N3PaTa (space group No. 161) | r²SCAN | largest atomic moment: 0.13 μB | magnetisation: 0.06 T | size of the spin polarisation at Fermi level: 0.0 %
Cr3O2F4 (space group P21/c) | r²SCAN+U | largest atomic moment: 3.06 μB | magnetisation: 0.00 T | lead of parallel spins over the best other order: -1.2 meV per magnetic atom
Zr2Mn2InAl (space group Cmcm) | r²SCAN | largest atomic moment: 3.55 μB | magnetisation: 0.00 T | size of the spin polarisation at Fermi level: 0.0 % | lead of parallel spins over the best other order: -33 meV per magnetic atom
BeEuO4Si (space group No. 173) | r²SCAN+rVV10 (remark: the magnetic order is undecided) | largest atomic moment: 6.79 μB | magnetisation: 0.99 T | lead of parallel spins over the best other order: 1 meV per magnetic atom
HOV (space group No. 123) | r²SCAN | largest atomic moment: 0.80 μB | magnetisation: 0.00 T | size of the spin polarisation at Fermi level: 0.0 % | lead of parallel spins over the best other order: -117 meV per magnetic atom
TbCr2Si2 (space group I4/mmm) | r²SCAN (remark: 4f moments left out) | largest atomic moment: 2.89 μB | magnetisation: 0.00 T | size of the spin polarisation at Fermi level: 0.0 % | lead of parallel spins over the best other order: -337 meV per magnetic atom
AgCo2CrSe4 (space group No. 12) | r²SCAN | largest atomic moment: 2.90 μB | magnetisation: 0.00 T | lead of parallel spins over the best other order: -72 meV per magnetic atom
CuIrLa2O6 (space group No. 14) | r²SCAN | largest atomic moment: 0.58 μB | magnetisation: 0.19 T | size of the spin polarisation at Fermi level: 100 %; vs measured: CuIrLa2O6 (triclinic double perovskite, P-1): ordered moment 0.69 μB (for Cu, 1.6 K, neutron powder diffraction)
Gd2Mg8Bi7 (space group R-3m) | GGA-PBE | largest atomic moment: 6.89 μB | magnetisation: 0.00 T | size of the spin polarisation at Fermi level: 0.0 % | lead of parallel spins over the best other order: -5 meV per magnetic atom
Cl6Cs2NiSn (space group No. 166) | r²SCAN+rVV10 | largest atomic moment: 1.61 μB | magnetisation: 0.00 T | lead of parallel spins over the best other order: -12 meV per magnetic atom
MgVF4 (space group I41md) | r²SCAN+U | largest atomic moment: 2.26 μB | magnetisation: 0.00 T | lead of parallel spins over the best other order: -1 meV per magnetic atom
alpha-Cl3Mo | r²SCAN+D4 | largest atomic moment: 1.66 μB | magnetisation: 0.00 T | lead of parallel spins over the best other order: -209 meV per magnetic atom
gamma-LiFeO2 (space group I41/amd) | r²SCAN+U | largest atomic moment: 3.96 μB | magnetisation: 0.00 T | lead of parallel spins over the best other order: -176 meV per magnetic atom; vs measured: ordered moment 4.5 μB (tetragonal, for Fe, 77 K)
HfF3 (space group Pm-3m) | r²SCAN+rVV10 | largest atomic moment: 0.35 μB | magnetisation: 0.15 T | size of the spin polarisation at Fermi level: 88 % | lead of parallel spins over the best other order: 28.3 meV per magnetic atom
Eu2O2Te (space group No. 139) | r²SCAN | largest atomic moment: 6.12 μB | magnetisation: 1.35 T | size of the spin polarisation at Fermi level: 75 % | lead of parallel spins over the best other order: 7 meV per magnetic atom
Fe2O5Sr2 (space group No. 69) | r²SCAN+U | largest atomic moment: 3.87 μB | magnetisation: 0.00 T | lead of parallel spins over the best other order: -185 meV per magnetic atom; vs measured: Fe2O5Sr2 (Pnma): ordered moment 4.5 μB (for Fe, 77 K)
CoF5Rb (space group No. 83) | r²SCAN+U | largest atomic moment: 2.34 μB | magnetisation: 0.00 T
RbCr5Se8 (space group P2/m) | r²SCAN (remark: the magnetic order is undecided) | largest atomic moment: 3.00 μB | magnetisation: 0.53 T | lead of parallel spins over the best other order: 0.0 meV per magnetic atom
NaBa2CmTe4 (space group No. 139) | r²SCAN | largest atomic moment: 6.86 μB | magnetisation: 0.00 T | lead of parallel spins over the best other order: -4 meV per magnetic atom
As4CaCo4Cs (space group No. 123) | r²SCAN | largest atomic moment: 1.01 μB | magnetisation: 0.00 T | size of the spin polarisation at Fermi level: 0.0 % | lead of parallel spins over the best other order: -20 meV per magnetic atom
CrV2O6 (space group Pc) | r²SCAN+U | largest atomic moment: 2.33 μB | magnetisation: 0.52 T | lead of parallel spins over the best other order: 1 meV per magnetic atom
NaTiSb (space group P4/nmm) | r²SCAN | largest atomic moment: 1.35 μB | magnetisation: 0.00 T | size of the spin polarisation at Fermi level: 0.0 % | lead of parallel spins over the best other order: -6 meV per magnetic atom
FeP2Th (space group No. 129) | r²SCAN | largest atomic moment: 1.26 μB | magnetisation: 0.00 T | size of the spin polarisation at Fermi level: 0.0 % | lead of parallel spins over the best other order: -22 meV per magnetic atom
CuMn2Te4Tl (space group No. 46) | r²SCAN+rVV10 | largest atomic moment: 4.34 μB | magnetisation: 0.45 T | size of the spin polarisation at Fermi level: 83 % | lead of parallel spins over the best other order: 44 meV per magnetic atom